We ran SevenNet-l3i5 (machine-learned potential) on CaCu₃O₄ (calcium copper oxide) [No. 223] and found that its formation energy is -1.21 eV per atom.
We ran DFT-HSE06 on Pt6InSb [P4/mmm] (on the lattice of Ni6InSb) and found that its calculated band gap is 0.00 eV.
We ran DFT-PBEsol on Au₂In₄Bi intermetallic [No. 107] and found that its formation energy is -0.05 eV per atom.
We ran DFT-HSE06 on Ca4ZnO5 [I4] (+1.5% biaxial strain in the (001) plane) and found that its lattice constant a is 7.518 Å, its lattice constant c is 4.742 Å, its density is 3.788 g/cm³, its mean distance to the nearest neighbour is 2.274 Å, its shortest distance from Zn to its first shell of neighbours is 2.068 Å and its longest distance from Zn to its first shell of neighbours is 2.293 Å.
When CsO₂Cl [No. 63] is calculated with DFT-PBEsol, the volume is 22.8 Å³ per atom.
When LiFeF₆ (lithium iron fluoride) [No. 148] is calculated with DFT-HSE06, the mean electron effective mass is 3.50 electron masses.
We ran rVV10 on HfPtS₂Se₂ [No. 8] (lattice fixed to that of HfSnS₂Se₂) and found that its shear modulus (Hill average) is 13.66 GPa, its Young's modulus (Hill average) is 31.90 GPa and its Poisson's ratio (Hill average) is 0.168.
When AmO₂ (americium oxide) [No. 225] (+0.75% isotropic strain within the (001) plane) is calculated with DFT-HSE06, the net magnetic moment is 1.67 μB per atom.
When Hg₂Mg₃S₄Se [No. 160] (under +1.5% shear between [11-20] and [0001]) is calculated with DFT-r2SCAN, the calculated band gap is 0.92 eV.
When CdAl₂O₄ (cadmium aluminum oxide) [No. 74] (+4.5% isotropic strain within the (001) plane) is calculated with DFT-PBEsol, the mean electron effective mass is 0.28 electron masses.
We ran DFT-PBEsol on In₄As (indium arsenide) [No. 164] and found that its density of states within about 0.2 eV of the Fermi level is 0.447 states/eV per atom.
Experimentally, VRu (Pm-3m) at ambient pressure has a volume of 13.50 Å³/atom (diffraction). When CsCl-type VRu (under 12 GPa) is calculated with PET-OMat-S (machine-learned potential), the volume is 13.0 Å³ per atom.
When GdAgOSe [No. 129] is calculated with DFT-r2SCAN, the hole mass (harmonic mean over directions) is 0.496 m_e and the largest spin moment on one atom is 6.920 μB.
We ran DFT-HSE06 on Ruddlesden-Popper Ba₂SnO₄ [No. 139] (uniaxially strained by +1% along [110]) and found that its calculated band gap is 4.40 eV.
When Hf4MoN4 [I4/m] (on the lattice of Hf4ZrN4) is calculated with DFT-r2SCAN, the elastic constant C33 is 521.6 GPa, the elastic constant C44 is 129.9 GPa, the Poisson's ratio (Hill average) is 0.238, the longitudinal speed of sound in a polycrystal is 5.464 km/s, the transverse speed of sound in a polycrystal is 3.204 km/s and the elastic Debye temperature is 450.0 K.
Measurements on unstrained Ta2O5 (Amm2) find a band gap of 4.0 eV (powder, diffuse reflectance). We ran GW (G0W0 from r2SCAN) on B-Ta₂O₅ (uniaxially strained by -1.5% along [100]) and found that its calculated smallest direct gap is 5.015 eV.